Simulation summary

Within DFT-PBEsol, Ca3HfMn2O9 in P-3m1 is found to have a volume of 11.2 Å³ per atom.
Within PET-OMat-S (machine-learned potential), Ni8Al in I4/mmm is found to have a volume of 11.0 Å³ per atom.
Within MACE-MPA-0+D3(BJ) (machine-learned potential), HfPtSSe3 in Pm is found to have a volume of 21.7 Å³ per atom.
β-acetonitrile (C2H3N) was studied in HSE06+D3, where its volume equals 10.1 Å³ per atom. Measurements on it find a volume of 10.74 Å³/atom (206 K, diffraction).
MgHfN2 in P3m1 was studied in DFT-PBEsol, where its volume equals 12.3 Å³ per atom.
Within DFT-PBEsol, MnFe6Al5 in Cmmm is found to have a volume of 11.3 Å³ per atom.
Within DFT (r2SCAN), Ni3Sn in P63/mmc (+1% uniaxial strain along [0001]) is found to have a volume of 12.6 Å³ per atom. When unstrained Ni3Sn (P63/mmc) is measured, the volume is 12.89 Å³/atom (diffraction).
Cs5AuO2Te in P4/mmm (uniaxial strain ε = -1.5% along [001]) was studied in hybrid DFT (HSE06), where its volume equals 39.2 Å³ per atom.